With PBE, we obtain for the (11-20) surface of Mg2CdZnO4 (P3m1) (4.9 Å film) (remark: doubtful: it includes the strain energy of another functional's geometry) a surface formation energy of 1.19 J/m2.
With PBE+D3(BJ), we obtain for the (101) surface of Ce2O2Te (I4/mmm) (3.9 Å film) a net spin moment of 0.40 Bohr magnetons per atom.
Calculations on the hexagonal CoRh (11$\bar{2}$0) surface (P$\bar{6}$m2, No. 187) (film thickness 5.2 Å) with PBEsol yield a net spin moment of 1.43 Bohr magnetons per atom.
With PBEsol, we obtain for a neutral interstitial H atom (H$_\text{i}$) in hexagonal N$_{2}$NbTa (P$\bar{6}$m2, No. 187) (pure-element reservoirs, 36-atom supercell) an E$_{f}$ of 1.02 eV.
Calculations on a neutral vacant Ni site (Va$_\text{Ni}$) (site 1 of 3) in orthorhombic CoFe$_{3}$Ni$_{8}$ (Cmmm, No. 65) (24-site supercell) with PBE yield an average outward breathing displacement of the defect's nearest neighbours of -0.023 Å and a largest displacement magnitude among host-lattice atoms of 0.066 Å.
With PBE+D3(BJ), we obtain for the rhombohedral Al$_{2}$C$_{3}$Ga$_{2}$ (11$\bar{2}$0) surface (R$\bar{3}$m, No. 166) (film thickness 8.4 Å) an ionization potential (IP) of 4.78 eV.
With MACE-MPA-0 (machine-learned potential), we obtain for the cubic CoMn (110) surface (Pm$\bar{3}$m, No. 221) (film thickness 4.0 Å) a surface formation energy of 1.98 J/m2.
With PBE, we obtain for the tetragonal AlNbRu$_{2}$ (110) surface (P4/mmm, No. 123) (film thickness 8.8 Å) a density of electronic states g(E) within roughly 0.2 eV on either side of the Fermi level of 0.573 states/eV per atom.
With PBE, we obtain for the orthorhombic Ge$_{2}$HfSi$_{2}$Ti (110) surface (F222, No. 22) (film thickness 8.7 Å) a work function Φ of 3.99 eV.
Calculations on an Y dopant on a Hf site (Y$_\text{Hf}$) in triclinic HfSi$_{4}$Ti (P$\bar{1}$, No. 2) (1 out of 6) with r2SCAN yield a density of electronic states g(E) within roughly 0.4 eV on either side of the Fermi level of 0.237 states/eV per atom.
With HSE06, we obtain for the orthorhombic NiRuSi$_{2}$ (100) surface (Pmn2$_{1}$, No. 31) (film thickness 4.5 Å) a calculated bandgap energy of 0.00 eV.
Calculations on trigonal Al$_{4}$AsGa$_{2}$PSb$_{4}$ (P3m1, No. 156) with PBE yield an E$_{form}$ of -0.23 eV atom⁻¹.
With LDA, we obtain for the monoclinic FTaV (010) surface (Cm, No. 8) (film thickness 6.1 Å) a density of electronic states g(E) within roughly 0.2 eV on either side of the Fermi level of 0.841 states/eV per atom.
Calculations on a sheet of AsNbS4 (Cm) (2 layers) with r²SCAN+rVV10 (remark: doubtful) yield a density of electronic states g(E) within roughly 0.2 eV on either side of the Fermi level of 0.112 states/eV per atom.
Calculations on a neutral vacant S site (Va$_\text{S}$) (site 4 of 6) in trigonal CdS$_{6}$Zn$_{5}$ (P3m1, No. 156) (pure-element reservoirs, 36-atom supercell) with SevenNet-l3i5 (machine-learned potential) yield an E$_{f}$ of 3.79 eV.
Calculations on a neutral Ce vacancy (Va$_\text{Ce}$) in cubic Ce (Fm$\bar{3}$m, No. 225) (pure-element reservoirs, 27-atom supercell) with PBEsol yield an E$_{f}$ of 1.50 eV.
Calculations on the tetragonal AsNb (100) surface (I4$_{1}$md, No. 109) (film thickness 3.4 Å) with PBE (remark: doubtful: it includes the strain energy of another functional's geometry) yield a surface formation energy of 1.68 J/m2.
In experiments on CSi (P3m1), the volume is 10.35 Å³/atom (diffraction). Calculations on rhombohedral CSi (R3m, No. 160) with non-SCC DFTB (tight binding) yield an average volume per atom of 10.8 Å3/atom.
With r2SCAN, we obtain for the rock-salt SSr (001) surface (Fm$\bar{3}$m, No. 225) (film thickness 17.7 Å) an E$_{vac}$ − E$_{CBM}$ of 1.97 eV.
With PBEsol, we obtain for MgCd3Zn2S6 (C2) a hole eff. mass (directional harmonic avg.) of 0.397 m_0, an arithmetic mean of the Voigt and Reuss shear moduli of 21.46 GPa, a VRH-averaged elastic modulus E of 58.07 GPa, an ω$_{max}$(Γ) of the simulation cell of 366.0 cm-1, a mixing enthalpy with respect to I$\bar{4}$m2 Cd$_{2}$ZnS$_{3}$ and I$\bar{4}$m2 Mg$_{2}$ZnS$_{3}$ of -0.125 meV atom⁻¹ and a Voigt-Reuss-Hill Poisson ratio ν$_{VRH}$ of 0.353.
Calculations on a film with its surfaces parallel to the (101) planes of LiMgN (slab thickness of about 12 Å) with rev-vdW-DF2 yield an ionization potential (IP) of 3.45 eV.
Calculations on rhombohedral AsGaInSb (R3m, No. 160) with MACE-MPA-0 (machine-learned potential) yield an E$_{form}$ of -0.14 eV atom⁻¹.
Calculations on perovskite CaHfS$_{3}$ with PBEsol yield an average volume per atom of 20.8 Å3/atom.
Calculations on orthorhombic AgMg$_{3}$ (Immm, No. 71) with revPBE yield a density of electronic states g(E) within roughly 0.4 eV on either side of the Fermi level of 0.302 states/eV per atom, a direction-averaged Drude plasma frequency of 6.692 eV and a (ρλ)_avg over directions of 12.85 10⁻¹⁶ Ω m².